| Compound | Symmetry | Case | Functional | Remark | Result | expt. |
|---|---|---|---|---|---|---|
| LaCoSi | I4_1md, tetragonal | cell parameters taken from LaPdSi | rev-vdW-DF2 | - | D(E) averaged from about 0.2 eV below to about 0.2 eV above EF 1.184 states/eV per atom | - |
| In2Al2PAs3 | P3m1, trigonal | - | LDA | - | ΔEf -0.32 eV/atom | - |
| Cd2La2CuAgP4 | Cm, monoclinic | cell parameters taken from Mg2La2CuAgP4 | PBEsol | - | lowest zone-center optical phonon frequency (negative if imaginary) 66.43 1/cm | - |
| Bi4O7 | P-1, triclinic | - | HSE06 | - | V/N 15.7 A^3/atom | volume 15.47 Å³/atom (diffraction) |
| Ga3NPSb | P3m1, trigonal | - | r2SCAN | - | lowest zone-center optical phonon frequency (negative if imaginary) 49.82 1/cm | - |
| B4CO4 | I-4, tetragonal | 2.5 GPa | PBEsol | - | V/N 6.6 A^3/atom | - |
| B8 magnesium telluride | - | +1.5% shear deformation between [1-100] and [11-20] | r2SCAN | without LO-TO splitting | highest phonon wavenumber at q = 0 (without LO–TO splitting) 308 1/cm | - |
| ZrSn2S2Se4 | C2/m, monoclinic | 0.5 GPa | rev-vdW-DF2 | - | V/N 25.2 A^3/atom | - |
| InGa5P6 | P3m1, trigonal | - | HSE06 | - | computed min. direct gap 1.713 eV | - |
| CsTlPb2Cl6 | R3, rhombohedral | - | r2SCAN | without LO-TO splitting | highest phonon wavenumber at q = 0 (without LO–TO splitting) 245 1/cm | - |
| Co2RhNi3Sc6 | Immm | - | HSEsol | - | computed bandgap energy 0.00 eV | - |
| BaAgSn | P4/nmm | - | PBEsol | - | C33 56.71 GPa; C44 12.62 GPa; free-carrier plasma energy averaged over all directions 3.191 eV; ab-plane unscreened plasma frequency 3.838 eV; unscreened plasma frequency along c 1.044 eV; direction-averaged ρλ 21.37 10⁻¹⁶ Ω m² | - |
| Y2H2O2SeS | Pm | - | r2SCAN+D3(BJ)-ATM | - | me* 2.19 m₀ | - |
| Ca3Fe2PbO9 | P-3m1, trigonal | cell parameters taken from Ba3Fe2PbO9 | PBEsol+DMFT | - | maximum PM-phase persistent d-shell moment 3.807 μB; instantaneous d-shell moment (maximum over sites) 3.962 μB | - |
| CdHg2ZnTeS3 | Amm2 | - | LDA | - | V/N 25.2 A^3/atom | - |
| alpha-germanium telluride | - | under uniaxial strain of -0.5% in the [1-100] direction | WC | - | V/N 26.2 A^3/atom | unstrained GeTe (Fm-3m): volume 26.81 Å³/atom (diffraction) |
| Re9CN2 | P-62m | - | r2SCAN | - | V/N 12.3 A^3/atom | - |
| monoclinic copper germanium sulfide | - | +1.5% biaxial strain in (010), no Poisson relaxation | PET-OMat-S (machine-learned potential) | - | lowest zone-center optical phonon frequency (negative if imaginary) 60.34 1/cm | - |
| Zn4SiGeO8 | F-43m | - | WC | - | me* 0.27 m₀ | - |
| ordered In0.5Ga0.5S | R3m, rhombohedral | - | LDA | - | hole effective mass mh* harmonically averaged over directions 0.287 m₀ | - |
| CaPb2SnTe4 | P4/mmm, tetragonal | - | MACE-MPA-0 (machine-learned potential) | - | V/N 34.3 A^3/atom | - |
| Co4Pt | Immm, orthorhombic | - | r2SCAN | - | lowest zone-center optical phonon frequency (negative if imaginary) 102.2 1/cm | - |
| Ba2OsBiO6 | R-3, rhombohedral | - | PBEsol | not the ground state | ΔEf -1.91 eV/atom | - |
| InAl3AsSb3 | P3m1, trigonal | - | PBEsol | - | Hill-averaged shear modulus GH 25.79 GPa; Hill Young's modulus EH 66.61 GPa; C11 89.06 GPa; C12 38.93 GPa; C13 28.34 GPa; C33 109.8 GPa | - |
| Hf2InN | R-3m | - | PBEsol | - | incompressibility 154 GPa | - |
| ZnHg3S3Te | Pmn2_1, orthorhombic | - | r2SCAN | - | lowest zone-center optical phonon frequency (negative if imaginary) 17.32 1/cm | - |
| MgIn2Se4 | I-42m | - | PBEsol | - | V/N 27.7 A^3/atom | - |
| Ag2Ga2SSe3 | C2, monoclinic | biaxially strained by +1.6% in the (001) plane | SevenNet-0 (machine-learned potential) | - | V/N 25.2 A^3/atom | - |
| PdAuCuSn2 | P3m1 | - | PBEsol | - | V/N 18.5 A^3/atom | - |
| YSc2Ga3N6 | P-3m1 | - | PBEsol | - | hole effective mass mh* harmonically averaged over directions 0.514 m₀ | - |
| RbKAgTiOF5 | Imm2, orthorhombic | - | HSE06 | - | computed bandgap energy 4.68 eV | - |
| Ta2CoRu5 | I4/mmm, tetragonal | 3 GPa | PBEsol | without LO-TO splitting | highest phonon wavenumber at q = 0 (without LO–TO splitting) 263 1/cm | - |